## tetragonal PtBaSi3 (I4mm)
revTPSS results
mean atomic volume: 19 A^3/atom

## cubic AlY3 (Pm-3m)
optB86b-vdW+U+SOC results
D(E) averaged from about 0.4 eV below to about 0.4 eV above EF: 1.084 states/eV per atom

## trigonal GaInNSb (P3m1)
LAK results
calculated band gap Eg: 0.0 eV

## trigonal Al5YB2N8 (P3m1)
PBEsol results
hole conductivity effective mass (directional harmonic mean): 0.817 m_e

## trigonal Zn2TlRbP2 (P-3m1)
HSE06 results
heat of formation: -0.3 eV/atom

## trigonal GaNiKF6 (P312)
HSE06 results
optical absorption threshold at 10 per micron: 9.311 eV
optical reflectivity at a wavelength of 589 nm: 2.296 %
real part of the complex refractive index at 589 nm: 1.357
Im(ñ) at 589 nm: 0.000
real part of the complex refractive index at 193 nm: 1.417
Im(ñ) at 193 nm: 0.000

## monoclinic CuSnO2 (P2_1/m)
r2SCAN results
mean atomic volume: 13 A^3/atom

## monoclinic Al3Cu3Ru4 (Cm)
r2SCAN results
mean atomic volume: 13 A^3/atom

## InV4NiSe8 (F-43m)
LDA results
net spin moment: 0.4 Bohr magnetons per atom

## Ti2Co3Al (P4/mmm)
HSE12s results
remark: doubtful
net spin moment: 0.4 Bohr magnetons per atom

## tetragonal Al2Fe3Ti (P4/mmm)
PBEsol results
unit-cell parameter a: 2.892 Å
lattice parameter c: 8.572 Å
mass density: 6.238 g cm⁻³
average nearest-neighbor distance: 2.488 Å

## monoclinic AlIn2TeSe2 (Cm), -3% (001) biaxial strain
LDA results
hole conductivity effective mass (directional harmonic mean): 0.319 m_e

## cubic Ga7Ti (Fm-3m)
LDA results
D(E) averaged from about 0.2 eV below to about 0.2 eV above EF: 0.540 states/eV per atom

## rhombohedral AlIn3YN5 (R3m)
r2SCAN+D3(BJ)-ATM results
heat of formation: -0.6 eV/atom

## trigonal VSiC2 (P3m1), +1% uniaxial strain parallel to [11-20]
PBEsol results
mean atomic volume: 11 A^3/atom

## trigonal CoCdCsH6 (P312)
PBEsol results
polycrystalline shear modulus in the Voigt-Reuss-Hill approximation: 12.42 GPa
Young's modulus (Voigt–Reuss–Hill average): 33.31 GPa
elastic constant C11: 72.28 GPa
elastic constant C12: 35.74 GPa
elastic constant C13: 14.25 GPa

## orthorhombic Cs2GeClBr3 (Immm), ε_biax = -3% in the (001) plane, all other strains zero
vdW-DF-C09 results
me*: 0.16 m_e

## orthorhombic CISb (Pmmn)
rev-vdW-DF2 results
hole conductivity effective mass (directional harmonic mean): 1.012 m_e

## trigonal Sn4MoC5 (P3m1)
r2SCAN results
optical reflectivity at a wavelength of 589 nm: 28.42 %
real part of the complex refractive index at 589 nm: 3.040
Im(ñ) at 589 nm: 0.817
real part of the complex refractive index at 193 nm: 2.200
Im(ñ) at 193 nm: 2.167

## orthorhombic CoCr (Pnma)
r2SCAN results
mass density: 8.738 g cm⁻³
average nearest-neighbor distance: 2.413 Å
unit-cell parameter a: 4.295 Å
unit-cell parameter b: 3.956 Å
lattice parameter c: 4.963 Å
minimum distance from Co to any other atom: 2.413 Å

## orthorhombic ZnMg2Te3 (Immm)
PBEsol results
heat of formation: -0.6 eV/atom

## Fe2Cu3Ge (P63/mmc)
PBEsol+SOC results
D(E) averaged from about 0.4 eV below to about 0.4 eV above EF: 0.635 states/eV per atom
largest local magnetic moment (spin contribution): 2.590 Bohr magnetons
maximum on-site orbital magnetic moment (absolute value): 0.073 Bohr magnetons

## orthorhombic C2Cl4N3P (Cmcm), -1% uniaxial strain parallel to [001]
LDA results
remark: doubtful
me*: 6.00 m_e

## hexagonal WSe2 (P-6m2)
rev-vdW-DF2 results
calculated minimum direct band gap: 1.537 eV
experiment: WSe2 (P63/mmc): smallest direct gap = 1.69 eV (as the energy of the A exciton, extrapolated to 0 K, by reflectance contrast spectroscopy, on a flake 20 nm thick)